DFT results

Crystal; Symmetry; Case; Method; Calculated band gap [eV]; experimental value
AlGaSbBi; I212121; -; r²SCAN0; 1.32; -
hydrogen; Pa-3; at 2 GPa; GW (G0W0@r²SCAN); 13.90; H2 (solid, P63/mmc) at ambient pressure: optical gap = 11.1 eV (solid hydrogen, absorption edge, approximate)
AgCNS; R3m; -; MS2; 2.37; AgCNS (C2/c): band gap = 3.4 eV (powder, nanostructure, diffuse reflectance)
Sc6TaSbO2; Fm-3m; on the lattice of Sc6TaNbO2; hybrid DFT (HSE06); 0.00; -
discandium carbide; Pnnm; -; hybrid DFT (HSE06); 0.00; -
Cu4Al; C2/m; -; MS2; 0.00; -
Rb2InScS4; P-3m1; -; r²SCAN0; 3.98; -
NaSbSe2; R-3m; -; DFT (r2SCAN); 0.93; NaSbSe2 (Fm-3m): band gap = 1.3 eV (298 K, approximate)
magnesium tantalate; C2/m; -; DD-r²SCANH; 7.27; MgTa2O6 (P42/mnm): band gap = 4.28 eV (absorption edge in optical transmission)
CsKRbBiF6; R3; -; hybrid DFT (HSE06); 6.32; -
Ta2NbV3Mn6; Cmmm; -; hybrid DFT (HSE06); 0.00; -
LiRuO3; P21/m; -; optPBE-vdW; 0.00; -